Simulation summary

GGA-PBE predicts that FeCoSn2 (P6/mmm) has a volume per atom of 17.6 Å³/atom. CHGNet 0.3.0 (machine-learned potential) gives gamma-copper monochloride (sphalerite-type input structure) a volume per atom of 19.7 Å³/atom. Experimentally, CuCl (F-43m) has a volume of 19.90 Å³/atom (diffraction). SevenNet-l3i5+D3(BJ) (machine-learned potential) gives LuScO2Br2 (P4mm) a volume per atom of 18.7 Å³/atom. r²SCAN predicts that tellurium (Te) (Pm-3m) has a volume per atom of 32.4 Å³/atom. Experiment gives Te (P3121) a volume of 33.94 Å³/atom (diffraction). rVV10 gives WMo3O12 (Pm) a volume per atom of 12.9 Å³/atom. PET-OMAD-S (machine-learned potential) predicts that Pd3P (Pnma) (uniaxially strained by +1.6% along [010]) has a volume per atom of 14.3 Å³/atom. In the lab, unstrained Pd3P (Pnma) shows a volume of 14.35 Å³/atom (diffraction). PET-MAD-S 1.6 (machine-learned potential) predicts that SrZnF4 (Cmc21) has a volume per atom of 13.7 Å³/atom. In the lab, SrZnF4 (I41/a) shows a volume of 14.42 Å³/atom (diffraction). GGA-PBEsol gives SnPbGe2 (Pmm2) ((100) in-plane biaxial strain of -0.8%) a volume per atom of 29.8 Å³/atom.